| formula | symmetry | system | method | remark | result | experiment |
|---|---|---|---|---|---|---|
| (112̄0) Ti₄AlC₂S surface | P6̄m2 | 7.8 Å thick layer | r²SCAN | - | surface energy per unit area 2.4 J m⁻² | - |
| D019 Ti₃Al | - | gold atom occupying a titanium lattice site, on 1 of 18 sublattice sites | r²SCAN+rVV10 | - | substitution energy E_sub -0.1 eV | - |
| HgPb₂Br₄ (mercury lead bromide) | C2/m | (110) facet, 8.4 Å thick layer | r²SCAN | - | mean NN distance 2.891 Å; slab thickness d between the centres of the outermost atoms 6.902 Å; minimum atomic pair distance r_min 2.784 Å | - |
| Co-Cu-Al compound Co₂Cu₂Al | R3̄m | - | LDA | - | electronic density of states near the Fermi level (within about 0.4 eV) 0.958 states/eV per atom | - |
| Cu₂GaAlTe₄ (copper gallium aluminum telluride) | Fmm2 | - | SCAN0 | - | calculated Eg 1.8 eV | Cu2GaAlTe4 (alloy, I-42d): band gap = 1.65 eV (film, optical absorption) |
| perovskite ZnGeO₃ | Pnma | platinum atom occupying a zinc lattice site, on 1 of 8 sublattice sites | PBEsol | - | substitution energy E_sub 4.8 eV | - |
| Sc₃InN₄ (scandium indium nitride) | Pm3̄m | carbon atom occupying a nitrogen lattice site (next to 6 Sc), 6.25% C substitution | HSE06 | doubtful | cell spin magnetic moment 0.253 μB; maximum local spin moment 0.020 μB | - |
| PtAuAg2 | R-3m | (11-20) surface, 5.6 Å film | PBEsol | doubtful | electronic density of states near the Fermi level (within about 0.2 eV) 0.531 states/eV per atom | - |
| BaMg6AgAu3 | Amm2 | - | vdW-DF3-opt1 | doubtful: it includes the strain energy of another functional's geometry | E_f -0.5 eV per atom | - |
| Rb₂MnI₆ (rubidium manganese iodide) | Fm3̄m | (111) facet, 19.2 Å thick layer | r²SCAN | - | work function 5.7 eV | - |
| Ca-Ga-Al compound CaGaAl₂ | Pnma | (001) facet, 16.9 Å thick layer | PBEsol | doubtful | electronic density of states near the Fermi level (within about 0.2 eV) 0.373 states/eV per atom | - |
| RbAgO₂ (rubidium silver oxide) | Cmcm | (100) facet, 7.0 Å thick layer | r²SCAN+rVV10 | - | surface energy per unit area 0.3 J m⁻² | - |